Computed values

According to PET-OMat-S (machine-learned potential), FeNi4 (Immm) (-1.5% biaxial strain in the (100) plane) (remark: without LO-TO splitting) has a highest optical phonon frequency at Γ of 280 cm^-1. At the HSE06 level, CsYS2O8 (P-3m1) shows a calculated Eg^dir of 7.250 eV. At the mBEEF level, Rb2LaScS4 (P2/m) shows a calculated band gap of 2.7 eV. According to r2SCAN, ZrTiTa4Mo6 (C2/m) (remark: without LO-TO splitting) has a highest optical phonon frequency at Γ of 249 cm^-1. At the r2SCAN level, CaLaAuGa (F-43m) shows an electronic DOS in a window of about ±0.2 eV centered on the Fermi energy of 0.590 states/eV per atom and an average vF of 5.085 10⁵ m/s. At the HSE06 level, ZrV2NbN4 (P4/mmm) (remark: not the ground state; doubtful: it includes the strain energy of another functional's geometry) shows a ΔHf of -1.4 eV per atom. According to PBEsol, Rb3K3Hg3Te2Se (Imm2) (at 1 GPa) (remark: without LO-TO splitting) has a highest optical phonon frequency at Γ of 125 cm^-1. At the PBEsol level, Ti4AuAsC2 (P-6m2) (on the lattice of Ti4AuAsN2) shows a bulk resistivity at room temperature of 57 μΩ-cm. According to PBEsol, RbAgPbF6 (P312) (on the lattice of CsAgPbF6) (remark: doubtful) has an εs of 7. At the PBEsol level, SrPdAlSi2 (I-4m2) shows a second-order elastic constant C33 of 190.3 GPa, a second-order elastic constant C44 of 66.39 GPa, a free-carrier plasma energy averaged over all directions of 4.323 eV, an in-plane Drude plasma frequency of 4.661 eV, an intraband plasma frequency ωp (E ∥ c) of 3.553 eV and a mean ρ0 × λ over crystal directions of 20.37 10⁻¹⁶ Ω m². At the r2SCAN level, α-cristobalite SiO2 (P41212) (-1% biaxial strain in the (100) plane) (remark: without LO-TO splitting) shows a highest optical phonon frequency at Γ of 1200 cm^-1. As measured, unstrained SiO2 (P41212) has a highest zone-centre phonon of 1196 cm⁻¹ (powder, infrared spectroscopy). According to PET-OMat-S (machine-learned potential), Cd3ZnS2Se2 (R3m) has an average volume per atom of 26 Å³ per atom. According to HISS, ZrVW4 (F-43m) (on the lattice of ZrNbW4) has a calculated band gap of 0.0 eV. At the HSE12 level, WPdNi4 (F-43m) shows a calculated band gap of 0.0 eV. According to PBEsol, Pb4SSe2Te (C2/m) (remark: without LO-TO splitting) has a highest optical phonon frequency at Γ of 174 cm^-1. At the HISS level, K2MgGeTe4 (I-42m) shows a calculated band gap of 1.8 eV. According to PBEsol, PtAu2 (C2/m) (+2.4% uniaxial strain along [100], other dimensions held) (remark: without LO-TO splitting) has a highest optical phonon frequency at Γ of 156 cm^-1. According to HISS, ZnAlGaSe2STe (P1) has a compression modulus of 45 GPa. At the PBEsol level, AgCo7 (P4/mmm) (remark: doubtful: two programs disagree under PBEsol) shows a magnetic moment per atom of 1.4 μB/atom. At the r2SCAN+D3(BJ)-ATM level, AgGaGeSeS3 (P1) (remark: doubtful) shows a mh* (harmonic average over directions) of 1.723 m₀. At the EAM (force field) level, WPt2Cu (P4/mmm) (-0.75% biaxial strain in the (100) plane) shows an E_strained − E_unstrained of 1.544 meV atom⁻¹ and an average in-plane normal stress (+ tensile, − compressive) of -2.247 GPa. According to HSE06, Ti2CN4 (P-3m1) (on the lattice of Hf2CN4) has a calculated Eg^dir of 2.478 eV. According to SevenNet-l3i5 (machine-learned potential), Pb2IrBiO6 (R-3) has a compression modulus of 115 GPa. At the r2SCAN level, SrYAu2Zn2 (P-3m1) shows a lattice constant a of 4.539 Å, a c-axis length of 7.701 Å, a mass per unit volume of 8.475 g/cm^3 and a mean nearest-neighbour (NN) spacing of 2.831 Å.